Computed values

According to PBEsol, Na5BrI4 [I4/mmm] has a calculated largest eigenvalue gap in the neighborhood of the Fermi level of 3.568 eV and a calculated E$_{gap}$ (HOMO-LUMO) of 3.568 eV.
According to AM05, Rb at the Cs position in Au1 Cs1 H3 N1 [No. 15] (sublattice concentration 1/8) has a calculated largest eigenvalue gap in the neighborhood of the Fermi level of 0.693 eV and a calculated E$_{gap}$ (HOMO-LUMO) of 0.693 eV.
According to HSE06, P at the Se position (site 1 of 2) in Al1 La5 Se8 [No. 82] (sublattice concentration 1/16) has a calculated largest eigenvalue gap in the neighborhood of the Fermi level of 0.404 eV and a calculated E$_{gap}$ (HOMO-LUMO) of 0.000 eV.
At the WC level, Hg substituting for In (site 2 of 3) in In5AlP6 [Pmm2] (1 in 10) shows a calculated largest eigenvalue gap in the neighborhood of the Fermi level of 0.512 eV and a calculated E$_{gap}$ (HOMO-LUMO) of 0.000 eV.
At the HSE06 level, Ba at the Cs position (site 2 of 2) in Cs2 O3 Sn2 [No. 166] (25% Ba-doped) shows a calculated largest eigenvalue gap in the neighborhood of the Fermi level of 1.142 eV and a calculated E$_{gap}$ (HOMO-LUMO) of 0.000 eV.
According to RS-DDH, Na at the Sr position in Bi2 O6 Pd1 Sr1 [No. 146] (sublattice concentration 1/4) (remark: doubtful) has a calculated largest eigenvalue gap in the neighborhood of the Fermi level of 1.095 eV.
At the DD-RSH-CAM level, B2 Li3 O6 Sc1 [No. 14] shows a calculated largest eigenvalue gap in the neighborhood of the Fermi level of 9.364 eV and a calculated E$_{gap}$ (HOMO-LUMO) of 9.364 eV.
At the N12-SX level, a neutral S-on-Hg antisite (site 2 of 3) in ordered Mg$_{0.125}$Cd$_{0.125}$Hg$_{0.75}$S [No. 111] (32-atom supercell) shows a calculated largest eigenvalue gap in the neighborhood of the Fermi level of 1.315 eV and a calculated E$_{gap}$ (HOMO-LUMO) of 1.315 eV.
According to HSE06, Sn at the Sb position in ordered In$_{0.8}$Ga$_{0.2}$P$_{0.6}$Sb$_{0.4}$ [No. 22] (sublattice concentration 1/6) has a calculated largest eigenvalue gap in the neighborhood of the Fermi level of 0.212 eV and a calculated E$_{gap}$ (HOMO-LUMO) of 0.000 eV.
According to r2SCAN, N substituting for O in a sheet of CdSn2O2Br2 (16.7% N) has a calculated largest eigenvalue gap in the neighborhood of the Fermi level of 2.207 eV and a calculated E$_{gap}$ (HOMO-LUMO) of 0.444 eV.
According to HSE06, a neutral Mn-on-Sr antisite in SrCaMnO4 [I4mm] (28-atom cell) has a calculated largest eigenvalue gap in the neighborhood of the Fermi level of 1.986 eV, a calculated E$_{gap}$ (HOMO-LUMO) of 1.986 eV, a net spin magnetisation per cell of 5 μ_B and a highest spin moment of any atom of 4.317 μ_B.
At the LDA level, Sb at the As position in As1 Ga3 P2 [No. 31] (sublattice concentration 1/4) shows a calculated largest eigenvalue gap in the neighborhood of the Fermi level of 0.668 eV and a calculated E$_{gap}$ (HOMO-LUMO) of 0.668 eV.
According to r2SCAN, Cr1 O5 P1 [No. 9] has a calculated largest eigenvalue gap in the neighborhood of the Fermi level of 1.309 eV and a calculated E$_{gap}$ (HOMO-LUMO) of 1.309 eV.
When undoped Ge1 Mg1 P2 (sphalerite, F-43m) is measured, the band gap is 2.0 eV. At the B1WC level, Sb at the P position in Ge1 Mg1 P2 [No. 115] (sublattice concentration 1/16) shows a calculated largest eigenvalue gap in the neighborhood of the Fermi level of 0.640 eV and a calculated E$_{gap}$ (HOMO-LUMO) of 0.640 eV.
At the PBE0 level, Bi2 O2 Se1 [No. 139] shows a calculated largest eigenvalue gap in the neighborhood of the Fermi level of 1.758 eV and a calculated E$_{gap}$ (HOMO-LUMO) of 1.758 eV.
According to DD-RSH-CAM, the neutral Mg vacancy in ordered Mg$_{0.5}$Zn$_{0.5}$S$_{0.5}$Se$_{0.5}$ [No. 186] (32-atom supercell) (remark: doubtful: the moment doesn't fit the electron count, so bands are partly filled on this k-mesh) has a calculated largest eigenvalue gap in the neighborhood of the Fermi level of 2.623 eV, a calculated E$_{gap}$ (HOMO-LUMO) of 0.000 eV, a net spin magnetisation per cell of 1 μ_B and a highest spin moment of any atom of 0.261 μ_B.
According to HSE06, a neutral Ga-on-In antisite (site 2 of 4) in As1 Ga2 In4 P5 [No. 6] (24-atom supercell) has a calculated largest eigenvalue gap in the neighborhood of the Fermi level of 1.244 eV and a calculated E$_{gap}$ (HOMO-LUMO) of 1.244 eV.
According to HSE06, Si at the P position in Al5 As5 Ga1 P1 [No. 25] (sublattice concentration 1/4) has a calculated largest eigenvalue gap in the neighborhood of the Fermi level of 1.674 eV and a calculated E$_{gap}$ (HOMO-LUMO) of 0.000 eV.
At the HSE06 level, P at the Se position (site 4 of 8) in a sheet of ordered Hf$_{0.6}$Zr$_{0.4}$S$_{0.4}$Se$_{1.6}$ (12.5% P-doped) shows a calculated largest eigenvalue gap in the neighborhood of the Fermi level of 0.685 eV and a calculated E$_{gap}$ (HOMO-LUMO) of 0.000 eV.
According to HSE06, a neutral Al self-interstitial in Al1 As4 In5 P2 [No. 8] (36-atom supercell) has a calculated largest eigenvalue gap in the neighborhood of the Fermi level of 0.486 eV and a calculated E$_{gap}$ (HOMO-LUMO) of 0.000 eV.
At the vdW-DF3-opt2 level, Na at the Li position in Li1 Mo1 O4 Rb1 [No. 9] (sublattice concentration 1/4) shows a calculated largest eigenvalue gap in the neighborhood of the Fermi level of 4.663 eV and a calculated E$_{gap}$ (HOMO-LUMO) of 4.663 eV.
According to r2SCAN+D3(BJ), Sb at the Se position (site 3 of 3) in ordered WSe$_{1.5}$Te$_{0.5}$ [No. 187] (sublattice concentration 1/18) has a calculated largest eigenvalue gap in the neighborhood of the Fermi level of 0.516 eV and a calculated E$_{gap}$ (HOMO-LUMO) of 0.000 eV.
According to HSE12s, the neutral Se vacancy (site 5 of 8) in Cd3 Pb4 Se8 Sn1 [No. 6] (32-atom supercell) has a calculated largest eigenvalue gap in the neighborhood of the Fermi level of 0.761 eV and a calculated E$_{gap}$ (HOMO-LUMO) of 0.761 eV.
At the PBEsol level, a neutral P vacancy (site 5 of 8) in Ga5Al3P8 [Cm] (32-atom cell) shows a calculated largest eigenvalue gap in the neighborhood of the Fermi level of 0.224 eV and a calculated E$_{gap}$ (HOMO-LUMO) of 0.000 eV.
According to HSE06, As substituting for Te (site 4 of 4) in Cd5ZnTe6 [R3] (1 in 12) has a calculated largest eigenvalue gap in the neighborhood of the Fermi level of 1.460 eV and a calculated E$_{gap}$ (HOMO-LUMO) of 0.000 eV.
At the DD-RSH-CAM level, Cs1 Cu1 Na2 S2 [No. 107] shows a calculated largest eigenvalue gap in the neighborhood of the Fermi level of 4.340 eV and a calculated E$_{gap}$ (HOMO-LUMO) of 4.340 eV.
In experiments on undoped Bi4Si3O12 (I-43d), the optical gap is 4.35 eV (single crystal, transmission cut-off wavelength). According to HISS, Co at the Bi position in eulytine (Bi$_4$Si$_3$O$_{12}$) (sublattice concentration 1/8) (remark: doubtful) has a calculated largest eigenvalue gap in the neighborhood of the Fermi level of 3.048 eV.
At the DD-PBE0 level, Se at the O position in lithium niobite (LiNbO$_2$) (sublattice concentration 1/16) shows a calculated largest eigenvalue gap in the neighborhood of the Fermi level of 2.181 eV and a calculated E$_{gap}$ (HOMO-LUMO) of 2.181 eV.
At the TASK level, I substituting for Se (site 1 of 3) in Si2SSe3 [Cm] (1 in 24) shows a calculated largest eigenvalue gap in the neighborhood of the Fermi level of 2.245 eV and a calculated E$_{gap}$ (HOMO-LUMO) of 0.869 eV.
According to DD-RSH-CAM, the neutral C vacancy (next to 2 C) in C3 Cl4 Se2 [No. 11] (36-atom supercell) (remark: doubtful) has a calculated largest eigenvalue gap in the neighborhood of the Fermi level of 2.044 eV.
At the DD-RSH-CAM level, a neutral S-on-Se antisite in ordered PbS$_{0.5}$Se$_{0.25}$Te$_{0.25}$ [No. 166] (32-atom supercell) shows a calculated largest eigenvalue gap in the neighborhood of the Fermi level of 0.682 eV and a calculated E$_{gap}$ (HOMO-LUMO) of 0.682 eV.
When unstrained Ba1 S1 (NaCl type, Fm-3m) is measured, the band gap is 3.81 eV (single crystal, 2 K, indirect, X conduction band to Γ valence band). According to LDA, Ba1 S1 [No. 166] ((111) biaxial strain, ε$_∥$ = +0.8%) has a calculated largest eigenvalue gap in the neighborhood of the Fermi level of 2.099 eV and a calculated E$_{gap}$ (HOMO-LUMO) of 2.099 eV.